Simulation summary

[r2SCAN+U] copper tin oxide (Cu₆SnO₈) (space group #225), temperature: 300, grain: 50: four-phonon contribution to the total scattering rate of heat-carrying phonons at 300 K (BTE, r2SCAN+U) = 4.5 %, Λ50 (r2SCAN+U phonon BTE, 300 K) = 88.3 nm, ratio of polycrystalline (50 nm grains) to single-crystal lattice thermal conductivity at 300 K in r2SCAN+U = 42 %
[r2SCAN] manganese chromium niobium oxide (MnCrNbO₆) (space group #102): bulk elastic modulus = 235 GPa
[r2SCAN+rVV10] magnesium arsenide (MgAs₂) (space group #33): cell volume per atom = 26.6 Å³ per atom
[r2SCAN] Na2LiMgB6C6 (space group Cm): bulk elastic modulus = 130 GPa
[r2SCAN] indium sulfide (In₃S₄) (space group #11), treated as non-magnetic: cell volume per atom = 22.8 Å³ per atom; vs measured: In3S4 (Fd-3m): volume 22.02 Å³/atom (diffraction)
[r2SCAN] Ta₅Nb₂ intermetallic (space group #191), (101̄1)-oriented surface: surface energy = 2.44 J/m2
[HSEsol] Ba₆Sn₂NBr (space group #14): calculated Eg = 0.91 eV
[r2SCAN] pentatitanium trisilicide (Ti₅Si₃) (space group #140): mass density = 4.43 g/cm3, cohesive energy Ec = 5.45 eV atom⁻¹, DOS(EF) = 0.581 per eV per atom; vs measured: Ti5Si3 (P63/mcm): density 4.3 g/cm³
[r2SCAN] Ba2HfTaO6 (space group Fm-3m): cell volume per atom = 14.1 Å³ per atom
[r2SCAN, for the best-conducting or the mean polarisation] Ca₇LaPt₂ intermetallic (space group #5) (remark: above a zero of ε1 at 0.19 eV that is too damped to count): energy of the lowest-lying plasmon mode for the most conducting or the mean polarization = 7.17 eV
[DD-r2SCANH with spin-orbit coupling] Hf2O3Se (space group P21): lowest direct band-to-band transition energy minus band gap in DD-r2SCANH = 0.13 eV
[r2SCAN+U] copper tungsten oxide (Cu₃WO₆) (space group #206): max. atomic moment = 0.70 Bohr magnetons, μ0M = 0.00 T, FM stabilisation energy against the most favourable competing order = -6 meV per magnetic atom
[HSE06 with spin-orbit coupling where it matters, over all directions] silicon phosphide (SiP) (space group #188), carriers: electrons: electron effective mass m* = 0.42 m_e
[PBEsol] Nb₄CN₃ (space group #156): mass density = 8.32 g/cm3, decomposition energy ΔEd (compound minus competing phases) = 101 meV/atom, DOS(EF) = 0.40 per eV per atom
[r2SCAN+U] Fe₃Ge₂O₈ (space group #64): max. atomic moment = 3.99 Bohr magnetons, μ0M = 0.00 T, FM stabilisation energy against the most favourable competing order = -8 meV per magnetic atom
[an independent-particle absorption spectrum (r2SCAN+rVV10, shifted to HSE06's gap)] Mg₂Zn₃(Br₃)₂(OH)₈ (space group #2): calculated optical absorption edge minus bandgap = 0.09 eV, Δn at 589 nm = 2.352, real part of the complex refractive index at 589 nm = 2.71
[r2SCAN+rVV10] Zn3GaSbTe3 (space group Pmm2): bulk elastic modulus = 52 GPa
[a model fitted to full electron-phonon transport (PBEsol, on bands fitted to HSE06's)] tungsten sulfoselenide (WSeS) (space group #187), carriers: holes: optimal orientation-averaged p-type S²σ from a model fitted to full e-ph matrix elements = 41 μW/(cm K²)
[r2SCAN+U] FeB₂O₄ (space group #122): bulk elastic modulus = 178 GPa
[r2SCAN] yttrium tungsten oxide (YW₂O₆) (space group #26): reflectivity difference ΔR between polarisations at λ = 633 nm = 16 points, average interband ε2 from 800 to 2500 nm = 21.5, volume-normalized absorption cross-section of a small spherical particle in water, averaged over λ = 700–1350 nm = 4.9 μm² per μm³, volume-normalized absorption cross-section of a small spherical particle in water, averaged over λ = 400–700 nm = 50.7 μm² per μm³
[HSE06+D3] PbBi₂Te₂Se₂ (space group #62): magnetization M = 0.00 μ_B/atom
[HSE06] AgNiAuO4 (space group P2/m): calculated minimum direct band gap = 1.18 eV
[HSEsol] ordered Cd₀.₅Zn₀.₅P₂ (space group #20): static dielectric constant = 16.8
[r2SCAN] TiNiGe half-Heusler: mass density = 6.71 g/cm3, decomposition energy ΔEd (compound minus competing phases) = -140 meV/atom, cohesive energy Ec = 5.15 eV atom⁻¹; vs measured: TiNiGe (NiTiSi type, Pnma): density 7.11 g/cm³ (293 K, X-ray density, X-ray diffraction)